Computed values

MgCdGa4O8 (space group No. 216) by DFT (PBEsol) => formation energy -2.0 eV/atom
In3Al2As2P3 (space group No. 8) by DFT-LDA (remark: doubtful: it includes the strain energy of another functional's geometry) => formation energy -0.3 eV/atom
NbSn2S4Se2 (space group No. 8), ultrathin sheet, 1 layer by r2SCAN meta-GGA (remark: doubtful: it includes the strain energy of another functional's geometry) => formation energy -0.6 eV/atom
ZrSnSeS3, ultrathin sheet by DFT (PBE) (remark: doubtful: it includes the strain energy of another functional's geometry) => formation energy -0.9 eV/atom
diantimony trisulfide (space group No. 62) by SevenNet-l3i5+D3(BJ) (machine-learned potential) => formation energy -0.4 eV/atom; vs experimental value: formation enthalpy -36 kcal/mol (298 K)
MoAlSi (space group No. 153) by LAK (remark: doubtful: it includes the strain energy of another functional's geometry) => formation energy -0.4 eV/atom
VSnSe4 (space group P2/m) by PET-OMat-S (machine-learned potential) (remark: doubtful: it includes the strain energy of another functional's geometry) => formation energy -0.4 eV/atom
fluorite cadmium difluoride (space group No. 225) by DFT-LDA (remark: doubtful: it includes the strain energy of another functional's geometry) => formation energy -2.3 eV/atom; vs experimental value: formation enthalpy -700 kJ/mol, or -2.42 eV/atom (298 K, thermochemical tables)
CoNiCu2 (space group No. 119) by SevenNet-0 (machine-learned potential) => formation energy 0.1 eV/atom
Cs3Cd2PbF9 (space group P-3m1) by PET-MAD-S 1.6+D3(BJ) (machine-learned potential) => formation energy -2.8 eV/atom
ordered GeTe0.25Se0.75, ultrathin sheet by PET-MAD-S 1.6 (machine-learned potential) (remark: doubtful: it relaxed to a cell whose proportions differ from the given one's by over 8%) => formation energy -0.1 eV/atom
W2MoReS8 (space group No. 25) by r2SCAN+rVV10 => formation energy -0.9 eV/atom
β-Si3N4 (space group P63/m) by r2SCAN meta-GGA (remark: doubtful: it includes the strain energy of another functional's geometry) => formation energy -1.3 eV/atom; vs experimental value: formation enthalpy -828 kJ/mol (powder, 298.15 K, fluorine combustion calorimetry)
ordered W0.5Mo0.5O3 (space group No. 99) by DFT-LDA => formation energy -2.4 eV/atom
Ta2CSe (space group P-6m2) by DFT (PBE) => formation energy -0.4 eV/atom
FePTe3 (space group No. 12) by optB88-vdW (remark: doubtful: it includes the strain energy of another functional's geometry) => formation energy 0.1 eV/atom
In2GaAsP2 (space group No. 9) by r2SCAN meta-GGA => formation energy -0.4 eV/atom
Td-tungsten(IV) selenide, ultrathin sheet, 1 layer by optB86b-vdW (remark: doubtful: it includes the strain energy of another functional's geometry) => formation energy -0.4 eV/atom
FeCoNi (space group No. 156) by r2SCAN meta-GGA (remark: doubtful: it includes the strain energy of another functional's geometry) => formation energy 0.0 eV/atom
titanium(IV) oxide (space group No. 62) by optB86b-vdW (remark: doubtful: it includes the strain energy of another functional's geometry) => formation energy -3.2 eV/atom; vs experimental value: TiO2 (phase not stated): formation enthalpy -912 kJ/mol (rhombic form)
spinel Y2CdSe4 by PET-MAD-S 1.6 (machine-learned potential) => formation energy -1.8 eV/atom
Sn2GeSi (space group R3m) by r2SCAN meta-GGA => formation energy 0.1 eV/atom
CuBiO3 (space group No. 167) by DFT (PBE) => formation energy -0.7 eV/atom
indium(II) selenide (space group No. 160) by r2SCAN+rVV10 (remark: doubtful: it includes the strain energy of another functional's geometry) => formation energy -0.7 eV/atom; vs experimental value: formation enthalpy -118 kJ/mol (at 298 K)